Computed values

| Formula | Symmetry | System | Theory | Remark | Result | observed |
|---|---|---|---|---|---|---|
| LaAl6 | Pm-3m | - | MACE-MPA-0 (machine-learned potential) | - | V/N 31.4 A^3/atom | - |
| KCoF3 | P4/mmm | under uniaxial strain of -3% in the [100] direction | AM05 | - | density of states within about 0.4 eV of the Fermi energy 0.691 states/eV per atom; maximum local spin moment 2.618 Bohr magnetons; energy relative to the unstrained structure 3.364 meV/atom; σ_uniaxial (tensile > 0) -3.496 GPa | unstrained KCoF3 (P4/mmm): ordered moment 3.33 μB (powder, for Co, neutron diffraction) |
| TaSnSe4 | P-3m1 | - | optB88-vdW | - | density of states within about 0.2 eV of the Fermi energy 0.400 states/eV per atom | - |
| ZrC | F-43m | on the lattice of SnC | r2SCAN0 | - | calculated min. direct gap 1.649 eV | - |
| ordered AlP0.5As0.5 | P-4m2 | - | PET-OMat-S (machine-learned potential) | - | min. optical phonon freq. at Γ (imag. as negative) 117.4 1/cm | - |
| Ga2AlN3 | P3m1 | 33% unlike-species pairs, P3m1 ordering | DFT-LDA | - | calculated min. direct gap 2.646 eV | Ga2AlN3 (alloy, P63mc): band gap 4.09 eV (film, photoluminescence peak) |
| Li4NiPdAs4 | C2/m | under biaxial strain of +0.5% in the (001) plane | DFT (PBEsol) | - | V/N 17.2 A^3/atom | - |
| SrCaTiSnO6 | P4mm | - | rigid-ion Morse (force field) | - | V/N 12.5 A^3/atom | - |
| MoSTe | P-3m1 | under biaxial strain of +1.5% in the (0001) plane | PET-OMAD-S+D3(BJ) (machine-learned potential) | - | V/N 19.8 A^3/atom | - |
| Lu4AlNbO10 | Cc | under biaxial strain of -2.4% in the (100) plane | SevenNet-l3i5 (machine-learned potential) | - | energy relative to the unstrained structure 7.401 meV/atom; average in-plane normal stress (+ tensile, − compressive) -3.470 GPa | - |
| MgHgW2O8 | P2 | - | DFT (PBEsol) | doubtful | conduction-band effective mass 1.61 m_0 | - |
| rock-salt LiH | - | under uniaxial strain of +1% in the [111] direction | DFT-LDA | - | min. optical phonon freq. at Γ (imag. as negative) 646.0 1/cm; ⟨ε∞⟩ 4.984 | unstrained LiH (Fm-3m): electronic permittivity 3.6 (low temperature) |
| KNbO3 | P4mm | +2.25% biaxial strain in the (001) plane, other dimensions held | DFT-LDA | - | average nearest-neighbour interatomic distance 2.123 angstrom; shortest bond length from Nb to its first coordination sphere 1.889 angstrom; maximum distance from Nb to its first-shell neighbors 2.103 angstrom | - |
| Sn | P6_3/mmc | - | DFT-LDA | - | C44 23.69 GPa; Hill-averaged Poisson ratio 0.248; calculated Vickers hardness (empirical relation) 4.197 GPa; polycrystalline longitudinal sound velocity 3.724 km s⁻¹; transverse wave speed cT in a polycrystalline solid 2.155 km s⁻¹; elastic-constant Debye temperature TD 222.2 K | Sn (I41/amd): Poisson's ratio 0.36, Vickers hardness 5 kgf/mm² (typical value), transverse speed of sound 1594 m/s (293 K); Sn (phase not stated): longitudinal speed of sound 3.32 km/s (plate (bulk) velocity); Sn (β, white, I41/amd): Debye temperature 196 K (0 K) |
| Cd2AsCl | R-3m | - | PET-OMat-S (machine-learned potential) | without LO-TO splitting | highest phonon wavenumber at q = 0 (without LO–TO splitting) 148 1/cm | - |
| Na2FeO4 | Cmcm | - | PET-OMat-S (machine-learned potential) | without LO-TO splitting | highest phonon wavenumber at q = 0 (without LO–TO splitting) 859 1/cm | - |
| B19 MoIr | Pmma | under uniaxial strain of -1% in the [010] direction | r2SCAN meta-GGA | - | unit cell dimension a 4.447 angstrom; b 2.734 angstrom; c 4.838 angstrom; mass per unit volume 16.27 g/cm3; average nearest-neighbour interatomic distance 2.715 angstrom; shortest bond length from Mo to its first coordination sphere 2.715 angstrom | MoIr (Pmma): a = 4.429, b = 2.752, c = 4.804 Å (polycrystal, X-ray powder diffraction, on the paper's own axes) |
| CsCl-type RuSi | Pm-3m | at 6 GPa | DFT (PBEsol) | doubtful | density of states within about 0.2 eV of the Fermi energy 0.110 states/eV per atom | - |
| TaNbO5 | P2/m | under biaxial strain of -2.4% in the (001) plane | DFT (PBEsol) | - | calculated min. direct gap 2.809 eV | - |
| MoSSe | P6_3mc | (0001)-plane biaxial strain: +2.4%, cell clamped out of plane | GFN1-xTB (tight binding) | doubtful: it relaxed to a cell whose proportions differ from the given one's by over 8% | energy relative to the unstrained structure 11.28 meV/atom; average in-plane normal stress (+ tensile, − compressive) 3.804 GPa | - |
| ZnAl2S2Se2 | Cmm2 | - | DFT (PBE) | - | heat of formation -0.93 eV/atom | - |
| CoAg | R-3m | - | DFT-LDA | - | magnetic moment per atom 0.83 μB per atom | - |
| InGaTe2 | I4/mcm | +1.2% biaxial strain in the (001) plane | r2SCAN meta-GGA | without LO-TO splitting | highest phonon wavenumber at q = 0 (without LO–TO splitting) 225 1/cm | - |
| AgTe2Se | I4/mmm | -1.5% uniaxial strain along [001] | DFT (PBEsol) | - | average band velocity magnitude at EF 7.645 10⁵ m/s; σ_uniaxial (tensile > 0) -1.305 GPa | - |
| Ru2PtAgAl | I4mm | +4.5% uniaxial strain along [110] | MS2 | doubtful | energy relative to the unstrained structure 16.32 meV/atom | - |
| TiNiGe | Pnma | pressurized to 9 GPa | DFT (PBEsol) | - | V/N 12.9 A^3/atom | - |
| T-La2CuO4 | I4/mmm | under uniaxial strain of -1% in the [001] direction | DFT (PBEsol) | - | density of states within about 0.2 eV of the Fermi energy 0.178 states/eV per atom; energy relative to the unstrained structure 0.959 meV/atom; σ_uniaxial (tensile > 0) -2.037 GPa | - |
| AuSn3 | Fm-3m | - | PBE+D3(BJ) | - | min. optical phonon freq. at Γ (imag. as negative) 53.79 1/cm | - |
| InAlO3 | R32 | (10-10)-plane biaxial strain: -3.6%, cell clamped out of plane | MACE-MPA-0+D3(BJ) (machine-learned potential) | - | energy relative to the unstrained structure 40.89 meV/atom; average in-plane normal stress (+ tensile, − compressive) -18.62 GPa | - |
| Ga3AlSb4 | Pmm2 | +1.5% uniaxial strain along [010], other dimensions held | HSE06@PBE | - | calculated electronic band gap 0.79 eV | - |
| In2PAs | P-4m2 | at 0.5 GPa | GW (G0W0@PBE) | - | calculated min. direct gap 0.663 eV | - |
| Zn3S2Se | Imm2 | under biaxial strain of -2% in the (010) plane | Stillinger-Weber (force field) | - | energy relative to the unstrained structure 7.244 meV/atom; average in-plane normal stress (+ tensile, − compressive) -2.885 GPa | - |